{"compound": "Ga4AlAsP3Sb", "space_group": "Cm", "method": "DFT-PBEsol", "cell volume per atom [Å³ per atom]": 22.2}
{"compound": "zirconium iron telluride (Zr6FeTe2)", "space_group": "P-62m, No. 189", "method": "LAK", "cell volume per atom [Å³ per atom]": 22.0}
{"compound": "MoN", "space_group": "P63/mmc", "method": "DFT-PBEsol", "cell volume per atom [Å³ per atom]": 9.8, "measured": "MoN (P63mc): volume 10.01 Å³/atom (diffraction)"}
{"compound": "BaClP", "space_group": "Cc, No. 9", "method": "DFT-PBEsol", "cell volume per atom [Å³ per atom]": 29.5}
{"compound": "In2CS", "space_group": "P3m1", "method": "PET-MAD-S 1.6+D3(BJ) (machine-learned potential)", "cell volume per atom [Å³ per atom]": 20.6}
{"compound": "intermetallic FeCoAl2", "space_group": "Fm-3m, No. 225", "method": "PET-OMat-S (machine-learned potential)", "cell volume per atom [Å³ per atom]": 11.7}
{"compound": "Al3As2Sb", "space_group": "Cmc2_1, No. 36", "method": "DFT-PBEsol", "cell volume per atom [Å³ per atom]": 24.9}
{"compound": "gallium aluminum indium oxide (GaAlIn2O6)", "space_group": "R3, No. 146", "method": "SevenNet-l3i5 (machine-learned potential)", "cell volume per atom [Å³ per atom]": 11.0}